ordered Si₀.₅Ge₀.₅ (Pmma), -2.4% uniaxial strain along [001]
functional: GFN1-xTB (tight binding)
ΔE vs. the undeformed cell: 3.076 meV per atom
tension-positive uniaxial stress: -1.734 GPa

CaAuAs (P6₃/mmc), -1% biaxial strain in the (10-10) plane
functional: PBEsol
c-axis lattice parameter: 7.780 Å
density: 8.017 g/cm3
mean nearest-neighbour distance: 2.743 Å
shortest bond length from Au to its first coordination sphere: 2.527 Å
longest Au bond length in the first coordination shell: 2.532 Å
perpendicular strain ε⊥ along the (101̄0) normal: 0.700 %
experiment: unstrained CaAuAs (hexagonal, P63/mmc): a = 4.378, c = 7.939 Å (powder XRD)

CoPd (P6̄m2)
functional: MACE-MPA-0 (machine-learned potential)
E_f: 0.10 eV/atom

B2 MgAg, +3% uniaxial strain along [110]
functional: EAM (force field)
atomic volume: 19.7 Å³/atom
experiment: unstrained MgAg (Pm-3m): volume = 16.85 Å³/atom (diffraction)

ordered Nb₀.₇₅Ta₀.₂₅O₂ (Cmmm)
functional: r2SCAN
atomic volume: 11.8 Å³/atom

VWSe₅ (Pmn2₁), at 2.5 GPa
functional: r2SCAN
net magnetization: 0.14 Bohr magnetons per atom

fluorite-type nickel disilicide, -1.5% uniaxial strain along [110]
functional: MACE-MPA-0 (machine-learned potential)
atomic volume: 13.4 Å³/atom
experiment: unstrained NiSi2 (Fm-3m): volume = 13.17 Å³/atom (diffraction)

ZrC₂ (I4₁/amd)
functional: LDA
atomic volume: 16.1 Å³/atom

Ga₃O₄ (Fd3̄m), -0.8% uniaxial strain along [001]
functional: PBE
atomic volume: 11.4 Å³/atom

Pt₂Pd₂GeSn (Pmmm)
functional: SevenNet-l3i5 (machine-learned potential)
bulk modulus B: 120 GPa

MgSnAs₂ (R3m), -4.5% uniaxial strain along [0001], other dimensions held
functional: PBEsol
remark: doubtful
average DOS within approximately ±0.2 eV of the Fermi level: 0.050 states/eV per atom

Na₃PAs₂Br₂ (Fmm2)
functional: GW (G₀W₀@PBE)
computed energy gap: 1.89 eV

Sc₂GaAl₃N₆ (C2/m), C2/m order with 43% unlike pairs
functional: PBE
computed energy gap: 1.38 eV

Ta6PtAl (Pm-3)
functional: PBE
remark: doubtful: it includes the strain energy of another functional's geometry
E_f: -0.29 eV/atom

PdNi₂ (Immm)
functional: PET-OMat-S (machine-learned potential)
atomic volume: 12.4 Å³/atom

SiPCl (Ima2)
functional: PET-MAD-S 1.6+D3(BJ) (machine-learned potential)
remark: doubtful: it relaxed to a cell whose proportions differ from the given one's by over 8%
softest optical mode frequency at q = 0 (negative if unstable): 74.91 1/cm

Sc4Se3Te3 (P2/m)
functional: PBE+D3(BJ)
remark: doubtful: the gap is so narrow that the bands may be inverted
hole effective mass (harmonic mean over directions): 0.238 m_e

Pb2GeSn (P3m1)
functional: PET-MAD-S 1.6 (machine-learned potential)
bulk modulus B: 40 GPa

silver monoxide (AgO) (P2₁/c)
functional: PBE
shortest bond length from Ag to its first coordination sphere: 2.053 Å
longest Ag bond length in the first coordination shell: 2.132 Å

SnZr₃SSe₇ (P3m1)
functional: HSE06@PBE
computed Eg (direct): 1.719 eV

Cu₃PAs (Cmme)
functional: PBE
E_f: 0.12 eV/atom

Au₂In₆Sn (P3̄m1), P3m1 order with 17% unlike pairs
functional: r2SCAN
density: 8.580 g/cm3
mean nearest-neighbour distance: 2.883 Å
lattice parameter along the a axis: 4.699 Å
c-axis lattice parameter: 24.32 Å

Ga7P6As (Cm)
functional: PBEsol
remark: doubtful
electron effective mass m*: 0.30 m_e

TiW2Ge3Si3 (Cm)
functional: PET-OMAD-S (machine-learned potential)
G_Hill: 124.5 GPa
VRH Young's modulus: 299.8 GPa

PdRuSi (P6̄2m), +2% biaxial strain in the (0001) plane
functional: PBEsol
average DOS within approximately ±0.2 eV of the Fermi level: 0.913 states/eV per atom
electron spin polarization in an energy window around EF: -8.06 %
largest local magnetic moment (spin contribution): 0.233 μB
ΔE vs. the undeformed cell: 7.138 meV per atom
⟨σ∥⟩ (tension positive): 4.192 GPa

LiMgPtSn (F4̄3m)
functional: r2SCAN
average DOS within approximately ±0.2 eV of the Fermi level: 0.260 states/eV per atom
mean Fermi speed: 10.13 10⁵ m/s
G_Hill: 45.72 GPa
VRH Young's modulus: 118.4 GPa
single-crystal elastic constant C11: 124.6 GPa
single-crystal elastic constant C12: 82.16 GPa

HfPtS4 (P2/m), +1.6% biaxial strain in the (001) plane
functional: GLLB-SC
hole effective mass (harmonic mean over directions): 0.577 m_e

rhombohedral B₁₃N₂, at 8 GPa
functional: LDA
average DOS within approximately ±0.4 eV of the Fermi level: 0.175 states/eV per atom

Ti₃GeO₈ (Cm)
functional: optB88-vdW
computed Eg (direct): 2.890 eV

LaTiNO₂ (Pmma)
functional: r2SCAN
computed Eg (direct): 1.134 eV

zincblende zinc(II) sulfide (F4̄3m), +0.5% biaxial strain in the (111) plane
functional: LDA
computed energy gap: 2.00 eV
experiment: unstrained ZnS (sphalerite, F-43m): band gap = 3.6 eV (at Γ)

HfSnO₄ (I4₁/amd)
functional: HSE03
computed energy gap: 3.87 eV